Computed values

orthorhombic As2K3Na6P (No. 71) (ε_biax = +3% in the (010) plane) was studied in HSE03, where its V/N equals 25.5 Å³ per atom.

orthorhombic HfPt3Zn3Zr2 (No. 38) was studied in BEEF-vdW, where its V/N equals 17.8 Å³ per atom.

Within BEEF-vdW, trigonal CoMg3Mn6O16 (No. 156) (remark: not the ground state) is found to have a V/N of 10.6 Å³ per atom.

Within PBEsol, rhombohedral CaFPt (No. 166) is found to have a V/N of 18.5 Å³ per atom.

Within AM05, tetragonal GaIn2PSb2 (No. 115) is found to have a V/N of 29.6 Å³ per atom.

Within optB88-vdW, ZrTi3S8 (R-3m) is found to have a V/N of 20.2 Å³ per atom.

tetragonal CoCu4Mg2Pt (No. 139) was studied in PBEsol (remark: not the ground state), where its V/N equals 12.9 Å³ per atom.

tetragonal GaIn2N4Y (No. 111) was studied in r2SCAN, where its V/N equals 15.0 Å³ per atom.

Within r2SCAN, rhombohedral Co3NiPdPt (No. 160) is found to have a V/N of 12.4 Å³ per atom.

Within HISS, rhombohedral Cd4MgSe2Te3 (No. 160) is found to have a V/N of 31.9 Å³ per atom.

hexagonal Nb4SSe3 (No. 187) was studied in PET-OMAD-S (machine-learned potential), where its V/N equals 16.7 Å³ per atom.

Experimentally, BaI2 (Pnma) has a volume of 42.18 Å³/atom (diffraction). BaI2 (I4/mmm) was studied in HSE06+D3, where its V/N equals 46.9 Å³ per atom.